[RPBE] niobium selenide (Nb2Se5) [I4/mmm, no. 139], under 2 GPa pressure: density of states within about 0.2 eV of the Fermi level = 0.522 states/eV per atom
[DFT-PBEsol] HfSn2S5Se, two-dimensional structure, ε_biax = -1.5% in plane (remark: doubtful): ionization potential = 6.18 eV
[DFT-PBE] AgAlB4C4 [P2/m, no. 10], [001] axis strained uniaxially by -0.5%: longest distance from C to its first shell of neighbours = 1.644 Å, mean transverse strain = 0.112 %
[DFT-PBEsol] FePdNi6 [P4/mmm], +1.5% biaxial strain in the (001) plane: theoretical band gap = 0.00 eV
[r2SCAN+rVV10] ordered Hf0.5Ti0.5S2 [P-3m1, no. 164], uniaxial ε_[0001] = +2.4%, ε_⊥ = 0 (remark: without LO-TO splitting): highest zone-center phonon frequency = 366 cm⁻¹
[r2SCAN+rVV10] polar orthorhombic zirconia, -3% biaxial (001) strain at constant perpendicular cell length: theoretical smallest direct gap = 4.443 eV [measured: unstrained ZrO2 (monoclinic, P21/c): smallest direct gap 5.3 eV (electron energy loss spectroscopy)]
[HSE06@PBE] PbHfS3 [Pnma]: theoretical smallest direct gap = 2.410 eV
[DFT-PBE] orthorhombic PtSi [Pnma], -1.2% biaxial strain in the (001) plane: volume = 15.2 Å³ per atom [measured: unstrained PtSi (Pnma): volume 14.95 Å³/atom (diffraction)]
[GFN1-xTB (tight binding)] ordered Ge0.75Si0.25 [R3m, no. 160], biaxial ε_∥ = -3%, (10-10) plane: lowest optical phonon at the zone centre (negative if imaginary) = 49.47 cm⁻¹
[DFT-PBE] ordered SrZr0.5Hf0.5O3 [Amm2, no. 38]: volume = 14.4 Å³ per atom
[rVV10] ordered W0.25Mo0.75Te2 [Imm2, no. 44], biaxial ε_∥ = -1.6%, (010) plane: lattice constant a = 3.541 Å, lattice constant b = 28.73 Å, lattice constant c = 6.134 Å, density = 7.945 g/cm³, mean distance to the nearest neighbour = 2.755 Å, shortest distance from W to its first shell of neighbours = 2.756 Å
[DFT-PBEsol] BaSrIrO4 [I4mm], +3% shear strain between [100] and [001]: density of states within about 0.2 eV of the Fermi level = 0.530 states/eV per atom, energy relative to the unstrained cell = 2.095 meV/atom, shear stress = 1.556 GPa
[DFT-r2SCAN] beta-TiPt: density of states within about 0.2 eV of the Fermi level = 1.331 states/eV per atom, mean Fermi velocity = 4.039 10⁵ m/s
[DFT-PBEsol] ordered In0.5Al0.5Sb [R3m, no. 160], biaxial ε_∥ = -0.75%, (0001) plane: strain normal to the (0001) plane = 0.450 %
[MACE-MPA-0 (machine-learned potential)] TaTi3Si2Ge2 [Pmmm, no. 47], [010] axis strained uniaxially by +1.5%: energy relative to the unstrained cell = 1.476 meV/atom, uniaxial stress, positive in tension = 2.060 GPa
[DFT (LDA)] Ge2PBr, sheet, -1.2% biaxial strain in its plane: theoretical smallest direct gap = 1.317 eV
[MACE-MPA-0 (machine-learned potential)] CoAg [Fdd2]: formation energy = 0.43 eV per atom
[LAK] lead tin oxide (PbSnO2), two-dimensional structure (remark: doubtful): electron affinity = 3.28 eV
[SevenNet-0+D3(BJ) (machine-learned potential)] 1T-tin diselenide [P-3m1, no. 164], [1-100] axis strained uniaxially by +1.5%: lowest optical phonon at the zone centre (negative if imaginary) = 118.3 cm⁻¹
[DFT-PBEsol] Pd2SiGe [P21] (remark: doubtful: it relaxed to a cell whose proportions differ from the given one's by over 8%): density of states within about 0.2 eV of the Fermi level = 0.299 states/eV per atom
[SevenNet-l3i5 (machine-learned potential)] strontium tin zirconium oxide (Sr2SnZrO6) [Amm2, no. 38], under 8 GPa pressure: volume = 13.7 Å³ per atom
[PBE+U] EuGeS3 [P-1, no. 2]: lattice constant a = 8.555 Å, lattice constant b = 8.639 Å, lattice constant c = 11.98 Å [measured: a = 8.389 Å (triclinic cell in reduced order a<b<c, on the paper's own axes)]
[DFT-PBEsol] Al2BP3 [P3m1, no. 156]: volume = 17.5 Å³ per atom
[PBE+U] Gd4Ir7Ga6 [Im-3m]: formation energy = -0.70 eV per atom